| Crystal | Symmetry | Functional | Remark | Computed smallest direct gap [eV] | measured |
|---|---|---|---|---|---|
| Li2CdGeS4 | Pmn21 | HSE06 | - | 3.47 | band gap 3.05 eV (powder, diffuse reflectance) |
| Lu$_7$CsS$_{11}$ | Cmce, no. 64 | HSE06+D3 | - | 2.82 | - |
| beryllonite (NaBePO4) | P21/c | PBE0 | - | 8.35 | - |
| brannerite-type magnesium metavanadate | C2/m, no. 12 | BLYP | it relaxed far from the starting structure | 2.80 | - |